Within r²SCAN, C on the N site (C_N) (site 2 of 4) in TiMo7N8 (P3m1) (1 out of 16) is found to have an average DOS within approximately ±0.4 eV of the Fermi level of 0.431 states/eV per atom.
Within SevenNet-0 (machine-learned potential), a neutral N vacancy in Ti2AlN (P63/mmc) (32-atom cell, from the pure elements) is found to have a ΔEf of 4.38 eV.
Within GGA-PBE, a GaIn2PAs2(100) slab (I-4m2) (8.4 Å thick film) is found to have an electron affinity χ of 4.06 eV.
Within PET-OMat-S (machine-learned potential), MnP-type PdSi (Pnma) is found to have a V/N of 15.1 Å3/atom. When it is measured, the volume is 14.51 Å³/atom (diffraction).
A two-dimensional (2D) nanosheet of ordered GeS0.5Se0.5 (P21/m) (3-layer) was studied in rev-vdW-DF2 (remark: doubtful), where its hole eff. mass (directional harmonic avg.) equals 0.695 m0.
Ag2Al3 (P-3m1) was studied in MACE-MPA-0 (machine-learned potential), where its V/N equals 18.4 Å3/atom.
Within PET-OMat-S (machine-learned potential), an ordered Mg0.2Cd0.2Zn0.6Se(100) slab (Imm2) (6.1 Å thick film) is found to have a specific surface energy of 0.34 J m⁻².
Within GGA-PBE, a CoNi2Si6(11-20) slab (P-3m1) (3.8 Å thick film) is found to have a ⟨dNN⟩ of 2.300 Å, a height difference between the highest and lowest nuclei in the film of 2.092 Å and a shortest nearest-neighbor distance of 2.281 Å.
Within LAK, the (001) surface of CdSnO3 (Pnma) (5.6 Å film) is found to have an IP of 6.56 eV.
Within PET-MAD-S 1.6 (machine-learned potential), a NbMo5(100) slab (P2/m) (8.3 Å thick film) is found to have a specific surface energy of 3.26 J m⁻².
Within GGA-PBE, the (11-20) surface of NaInS2 (R-3m) (7.6 Å film) is found to have an electron affinity χ of 3.44 eV.
The neutral Zr vacancy (V_Zr) in ZrCl3 (P63/mcm) (supercell size: 24 atoms, chemical potential limit: Zr-rich) was studied in PBE+D3(BJ), where its ΔEf equals 1.08 eV.